Simulation summary

formula  experiment  theory  average volume per atom [Å³ per atom]
B1 ZrN  volume = 11.99 Å³/atom (diffraction)  RPBE  12